Simulation summary

* pyrite-type CoSe₂: DFT (PBE) unit-cell parameter a 5.840 Å [experiment: a = 5.85 Å (C2 (pyrite type))]
* Mg2GeHfO6 (space group R3), neutral Mg vacancy (site 2 of 2), 40-atom cell: r²SCAN+rVV10 total spin moment per cell 2 μB, largest local spin magnetic moment μ_spin 0.337 μB
* YPtBi (space group F-43m), (110) surface, 7.2 Å film: DFT (PBE) electron work function 3.71 eV
* In₃GaSe₃Te, two-dimensional crystal: r2SCAN meta-GGA unit-cell parameter a 4.053 Å, b 7.007 Å, ⟨dNN⟩ 2.604 Å, height difference Δz between the highest and lowest atoms 5.353 Å, mean interatomic distance between tellurium and its 3 nearest neighbouring atoms 2.727 Å
* anticotunnite Na₂S, (010) facet, thickness t = 8.6 Å: DFT (PBEsol) electron affinity χ 2.11 eV
* TiTaSi4 (space group P21/m), Bi substituting for Si (site 2 of 4), 12.5% Bi: DFT-LDA density of states within about 0.4 eV of the Fermi energy 0.481 states/eV per atom
* CuAl2-type Ta₂Ni, (101) facet, thickness t = 5.8 Å: DFT (PBE) electron work function 4.16 eV
* Pb₂CGe (space group R3m, rhombohedral), (112̄0) facet, thickness t = 8.2 Å: r²SCAN+SOC (remark: doubtful: it includes the strain energy of another functional's geometry) surface formation energy 0.88 J/m2
* phenacite-type Ge₃N₄, neutral Ge vacancy, 28 atoms per supercell: DFT (PBEsol) (remark: doubtful) largest local spin magnetic moment μ_spin 0.356 μB
* In₂GaAlN₄ (space group Cm, monoclinic): DFT (PBE) (remark: doubtful: it includes the strain energy of another functional's geometry) formation energy from the elements -0.28 eV atom⁻¹
* AgPtAu (space group C2/c, monoclinic): r2SCAN meta-GGA mean interatomic distance between silver and its 12 nearest neighbouring atoms 2.865 Å, mean interatomic distance between platinum and its 12 nearest neighbouring atoms 2.859 Å
* Ga₃Al₃P₂As₄ (space group P3m1, trigonal): DFT (PBE) calculated largest Eg near the Fermi energy 1.114 eV, calculated ε(lowest unoccupied) − ε(highest occupied) 1.114 eV
* WP₂ (space group Cmc2₁, orthorhombic), (010) facet, thickness t = 5.6 Å: DFT (PBEsol) ⟨dNN⟩ 2.302 Å, height difference between the highest and lowest nuclei in the film 4.583 Å, shortest interatomic contact 2.224 Å
* IrCu₅Al₄ (space group C2/m, monoclinic): DFT (PBEsol) formation energy from the elements -0.24 eV atom⁻¹
* AlB2-type ScB₂ (space group P6/mmm, hexagonal): r2SCAN meta-GGA unit-cell parameter a 3.144 Å, length of lattice vector c 3.538 Å, calculated density 3.649 g/cc, ⟨dNN⟩ 2.055 Å, mean interatomic distance between scandium and its 12 nearest neighbouring atoms 2.535 Å [experiment: a = 3.15, c = 3.52 Å (diffraction), density 3.67 g/cm³ (AlB2 type, 298 K)]
* CrB-type YSi (space group Cmcm, orthorhombic), (100) facet, thickness t = 6.4 Å: DFT (PBE) calculated E_gap 0.00 eV [experiment: bulk YSi (Cmcm): band gap 0 eV (metallic, no gap)]
* In (space group I4/mmm), Cd substituting for In, 1 in 27: r2SCAN meta-GGA avg. dopant–NN distance (12 neighbors) 3.310 Å, ΔV/V (per-atom volumes) -0.409 %
* CuPt-ordered InGaSb₂ (space group R3m, rhombohedral), (112̄0) facet, thickness t = 4.5 Å: DFT-LDA (remark: doubtful: it includes the strain energy of another functional's geometry) surface formation energy 0.47 J/m2
* TiS, (11-20) film, about 11 Å thick: DFT (PBEsol) density of states within about 0.2 eV of the Fermi energy 0.819 states/eV per atom
* GeSi₂N₄ (space group P2₁/m, monoclinic), (010) facet, thickness t = 7.4 Å: DFT (PBE) (remark: doubtful: it includes the strain energy of another functional's geometry) surface formation energy 2.40 J/m2
* ZrPtGe (space group F-43m), (110) surface, 8.7 Å film: DFT (PBEsol) ionization potential (IP) 3.97 eV
* α-ZrSi (space group Pnma), (010) surface, 9.4 Å film: PW91 (remark: doubtful: it includes the strain energy of another functional's geometry) surface formation energy 1.77 J/m2
* HfZrN₂ (space group P6̄m2, hexagonal), (112̄0) facet, thickness t = 9.4 Å: revPBE (remark: doubtful: it includes the strain energy of another functional's geometry) surface formation energy 2.50 J/m2
* Li₈SbAsV₂O₁₂ (space group C2, monoclinic): PET-OMat-S (machine-learned potential) (remark: not the ground state) bulk elastic modulus 94 GPa
* In4GaAs4Sb (space group Cm), neutral Ga-on-In antisite (site 1 of 4), 30-atom cell, from the pure elements: MACE-MPA-0 (machine-learned potential) defect formation energy -0.06 eV
* LaMn₂Si₂ (space group I4/mmm, tetragonal), (101) facet, thickness t = 3.8 Å: DFT (PBE) magnetization M 1.23 μB/atom
* SnSSe (space group P3m1, trigonal), two-dimensional crystal, number of layers: 1: PBE+D3 formation energy from the elements -0.34 eV atom⁻¹
* Ca₃CTe (space group Pm3̄m, cubic): DFT (PBE) calculated ε(lowest unoccupied) − ε(highest occupied) 0.000 eV
* Hf₄TeSe₆S (space group P3m1, trigonal): MACE-MPA-0+D3(BJ) (machine-learned potential) bulk elastic modulus 27 GPa
* zinc-blende BP, (110) facet, thickness t = 6.4 Å: PBEsol+D3 ionization potential (IP) 5.76 eV
* BiSbSeTe2 (space group R3m), sheet, 1 layer: LAK calculated E_gap 1.13 eV
* chalcopyrite NaPN₂, (110) facet, thickness t = 10.5 Å: DFT (PBEsol) surface formation energy 1.54 J/m2